{"formula": "Co2MnSi0.5Sn0.5", "sg": "Fm-3m", "case": "random substitutional alloy", "xc": "r2SCAN", "average volume per atom [Å³/atom]": 12.0}
{"formula": "cubic BaZrO3", "xc": "r2SCAN", "average volume per atom [Å³/atom]": 14.9, "lab value": "volume = 14.73 Å³/atom (diffraction)"}
{"formula": "TiPt0.75Ir2.25", "sg": "Pm-3m", "case": "random substitutional alloy", "xc": "r2SCAN", "average volume per atom [Å³/atom]": 14.4}
{"formula": "SrIn1.5Y0.5O4", "sg": "Pnma", "case": "random substitutional alloy", "xc": "r2SCAN", "average volume per atom [Å³/atom]": 13.6}
{"formula": "Hg4TeS3", "sg": "Pmn21", "xc": "r2SCAN+rVV10", "average volume per atom [Å³/atom]": 27.7}
{"formula": "Ga7 Se10", "sg": "R32", "xc": "r2SCAN+rVV10", "average volume per atom [Å³/atom]": 25.1}
{"formula": "monoclinic SrBiO3", "xc": "r2SCAN", "average volume per atom [Å³/atom]": 15.5, "lab value": "volume = 15.38 Å³/atom (diffraction)"}
{"formula": "Au3In0.5Sc0.5", "sg": "Pmmn", "case": "random substitutional alloy", "xc": "r2SCAN", "average volume per atom [Å³/atom]": 18.2}
{"formula": "Ba2 O8 Ti3", "sg": "C2/m", "xc": "r2SCAN", "average volume per atom [Å³/atom]": 14.4}
{"formula": "GaSe0.75S0.25", "sg": "P63/mmc", "case": "random substitutional alloy", "xc": "r2SCAN+rVV10", "average volume per atom [Å³/atom]": 23.9}
{"formula": "TiPt2.25Ir0.75", "sg": "Pm-3m", "case": "random substitutional alloy", "xc": "r2SCAN", "average volume per atom [Å³/atom]": 14.8}
{"formula": "SrMo0.25Ru0.75O3", "sg": "Pm-3m", "case": "random substitutional alloy", "xc": "r2SCAN+U", "average volume per atom [Å³/atom]": 12.3}
{"formula": "In2O2.812Se0.188", "sg": "Ia-3", "case": "random alloy", "xc": "r2SCAN", "average volume per atom [Å³/atom]": 13.8}
{"formula": "Cd3 S2 Te1", "sg": "Fdd2", "xc": "r2SCAN+rVV10", "average volume per atom [Å³/atom]": 27.9}
{"formula": "Hg2 Mg1 S3", "sg": "Cmc21", "xc": "r2SCAN+rVV10", "average volume per atom [Å³/atom]": 24.5}
{"formula": "Sc0.5Mg0.5S", "sg": "Fm-3m", "case": "random substitutional alloy", "xc": "r2SCAN", "average volume per atom [Å³/atom]": 17.7}
{"formula": "1T-TiSe2", "sg": "P-3m1", "xc": "r2SCAN+rVV10", "average volume per atom [Å³/atom]": 22.1, "lab value": "volume = 21.60 Å³/atom (diffraction)"}
{"formula": "Cu1.5Ag0.5O", "sg": "Pn-3m", "case": "random substitutional alloy", "xc": "r2SCAN", "average volume per atom [Å³/atom]": 13.9}
{"formula": "CuIn0.9Sc0.1O2", "sg": "R-3m", "case": "random substitutional alloy", "xc": "r2SCAN", "average volume per atom [Å³/atom]": 13.6}
{"formula": "LaTi0.75Ga0.25O3", "sg": "Pnma", "case": "random substitutional alloy", "xc": "r2SCAN+U", "average volume per atom [Å³/atom]": 12.4}
{"formula": "P1 S1 U1", "sg": "P4/nmm", "xc": "r2SCAN", "average volume per atom [Å³/atom]": 20.0, "lab value": "volume = 19.34 Å³/atom (diffraction)"}
{"formula": "Br1 Pu1 S1", "sg": "Pmmn", "xc": "r2SCAN+rVV10", "average volume per atom [Å³/atom]": 30.1}
{"formula": "Ni2.167Zn0.833V2O8", "sg": "Cmce", "case": "random alloy", "xc": "r2SCAN+U", "average volume per atom [Å³/atom]": 10.8}
{"formula": "Hg1 Rh2 Se4", "sg": "Fd-3m", "xc": "r2SCAN", "average volume per atom [Å³/atom]": 22.0}